* marcasite FeS₂ in Pnnm: PET-OMAD-S (machine-learned potential) mean atomic volume 13 Å³ per atom; vs experimental value: volume 13.61 Å³/atom (diffraction)
* TiVCN in P4mm: r2SCAN mean atomic volume 9 Å³ per atom